Calculated properties

Formula  Space group  System  measured  Functional  Remark  Result
BaPbBi4NiTiSi12O36  P312  -  -  HSE06  -  theoretical band gap 2.7 eV
WPN  No. 186  start: r²SCAN  -  GW (G₀W₀@r²SCAN)  -  theoretical band gap 1.5 eV
epsilon-Fe₃Ge  -  hydrogen in an interstitial position  -  r2SCAN  -  binding energy of one added H atom -0.14 eV; volume that one added H atom takes up 1.7 Å³; change of the cell's net moment with one H atom added -0.23 μB; net moment lost on adding one H atom 0.23 μB
NbGa₅La₃O₁₄  No. 5  -  -  HSE06  -  theoretical band gap 1.8 eV
CaNdScO4  Pnma  -  -  r2SCAN  -  density 5.18 g/cm³; energy above competing phases 52 meV/atom
Fe₅KSi₂O₁₂  No. 5  -  -  r²SCAN+U  -  largest atomic moment 3.96 μB; magnetisation 0.00 T; lead of parallel spins over the best other order -75.6 meV per magnetic atom
La₄TlKO₄Te₃  No. 107  -  -  PBEsol  -  formation energy -2.5 eV per atom
CoTi₂O₁₀P₂  No. 14  -  -  r²SCAN+U  the magnetic order is undecided  largest atomic moment 2.62 μB; magnetisation 0.20 T; lead of parallel spins over the best other order 0.0 meV per magnetic atom
RhPt₂Ge  No. 63  -  -  r2SCAN  -  density 14.87 g/cm³; cohesive energy 5.49 eV/atom; states at Fermi level 0.582 per eV per atom
Hf₅Si₃B  No. 193  (213̄0) face  -  r2SCAN  -  work function 4.4 eV
AlSbO₄  No. 65  -  -  RPA on RPBE's orbitals, for r²SCAN's lowest face  -  surface energy by the RPA 0.82 J/m²
UPrP₂  No. 123  -  -  r2SCAN  4f moments left out  largest atomic moment 2.35 μB; magnetisation 0.31 T; size of the spin polarisation at Fermi level 55 %; lead of parallel spins over the best other order 44 meV per magnetic atom
Mg₄Ag₃Ca₃F₁₇  No. 26  -  -  r²SCAN+rVV10  -  volume 12 Å³ per atom
Ta2As  P4/nmm  -  -  r2SCAN  -  volume 18 Å³ per atom
Cd4TeSe3  Pmm2  -  -  r²SCAN+rVV10  -  net magnetic moment 0.0 μB per atom
kusachiite (CuBi₂O₄)  -  -  volume = 15.03 Å³/atom (290 K, diffraction)  r²SCAN+U, at 300 K with vibrations  -  volume at 300 K with vibrations by r2SCAN+U 15.25 Å³ per atom
Ca16HgSn15O48  R3  -  -  B3LYP  -  theoretical band gap with spin-orbit coupling 2.29 eV; density 5.11 g/cm³; energy above competing phases 34 meV/atom
Ti₁₅PtO₃₂  No. 1  -  -  r2SCAN  -  density 4.57 g/cm³; energy above competing phases 18 meV/atom; cohesive energy 6.62 eV/atom
Au₈Sc₇LaGe₈  No. 156  (0001) face  -  r2SCAN  -  surface energy 1.2 J/m²
CaNi3B2  P6/mmm  -  -  PBEsol  -  shear modulus 91 GPa; Young's modulus 234 GPa
Cu₃Ce₂Sr₁₀O₆N₆  No. 71  -  -  r2SCAN  -  surface energy of the lowest termination of the easiest face 0.56 J/m²
Ir₂MgS₄  No. 227  -  -  r²SCAN+rVV10  -  density 6.88 g/cm³; energy above competing phases 61 meV/atom; cohesive energy 4.98 eV/atom
AgYTe₂  No. 113  (100) face  -  r²SCAN+rVV10  -  surface energy 0.6 J/m²
AlPd₄BaSi₂  No. 123  (102) face  -  r2SCAN  -  surface energy 0.9 J/m²